Cu9O2(PO4)4(OH)2 (P-1): theory against experiment

### Volume
| source | value | notes |
|---|---|---|
| r2SCAN meta-GGA | 10.74 Å³/atom | calculated |
| r²SCAN+U | 10.76 Å³/atom | calculated |
| lab | 10.77 Å³/atom | 297 K, diffraction |